Ba2Nb2O7 (C2/m, #12) by HISS+SOC -> computed widest DOS gap near the Fermi level EF 6.610 eV, computed electronic gap between occupied and empty levels 6.610 eV
CsLaTe2 (R-3m), neutral Cs vacancy, 28-atom cell by TM -> computed widest DOS gap near the Fermi level EF 1.768 eV, computed electronic gap between occupied and empty levels 0.000 eV
In2S3 (indium sulfide) (R-3c, #167), Pd on the In site, 6.25% Pd doping by DD-RSH-CAM (remark: doubtful: the step to a band edge, which was taken from another method's bands, may not hold here) -> computed widest DOS gap near the Fermi level EF 1.078 eV [expt.: undoped In2S3 (β, I41/amd): band gap 2.1 eV (indirect)]
wurtz-stannite Ag2CdSiS4 by optB86b-vdW -> computed widest DOS gap near the Fermi level EF 1.021 eV, computed electronic gap between occupied and empty levels 1.021 eV [expt.: band gap 2.56 eV (powder, diffuse reflectance)]